First-principles data

tetragonal YSi2TaO8 [I-4m2, tetragonal]; PBEsol; hole mass (harmonic mean over directions) 2.323 m_e
cubic Ba2FeTaO6 [Fm-3m, cubic]; PBEsol; volume 13.3 Å³ per atom
PbHfNP, isolated sheet, biaxial in-plane strain ε = -1.5%; PBEsol; density of states within about 0.2 eV of the Fermi level 0.474 states/eV per atom
hexagonal NbP [P-6m2, hexagonal]; r2SCAN (remark: without LO-TO splitting); highest zone-center phonon frequency 367 cm⁻¹ [experiment: NbP (non-centrosymmetric body-centred tetragonal (NbAs type), I41md): highest zone-centre phonon 389.2 cm⁻¹ (single crystal, 300 K, polarized micro-Raman)]
rhombohedral LuOF [R-3m, rhombohedral]; PBEsol; density 9.231 g/cm³; mean distance to the nearest neighbour 2.234 Å; lattice constant a 3.677 Å; lattice constant c 19.35 Å; mean distance from the O site to its 4 nearest neighbours 2.315 Å [experiment: a = 3.718, c = 18.52 Å (rhombohedral, hexagonal axes)]
Sn2Ge3Te5 [C2/m], +0.5% biaxial strain in the (001) plane; PBEsol; longest distance from Ge to its first shell of neighbours 3.028 Å; strain normal to the (001) plane -0.319 %
Ge2Sb2Se2Te3 [Cm]; PBE (remark: doubtful: it includes the strain energy of another functional's geometry); formation energy -0.10 eV per atom
SnO, isolated sheet, biaxial in-plane strain ε = -1%; PBE; ionization potential 5.21 eV
tetragonal TlInTe2; HSE06@PBE; calculated band gap 1.04 eV [experiment: band gap 0.86 eV (indirect)]
orthorhombic BiFe3O6 [Cmcm, orthorhombic]; PBE+U; lattice constant a 7.890 Å; lattice constant b 12.75 Å; lattice constant c 5.513 Å
CrVO4-III; PBEsol (remark: not the ground state; doubtful); hole mass (harmonic mean over directions) 1.726 m_e
monoclinic NiAuAg6In4 [Cm, monoclinic], (010) plane strained biaxially by -2%; r2SCAN; longest distance from In to its first shell of neighbours 3.237 Å; strain normal to the (010) plane 2.156 %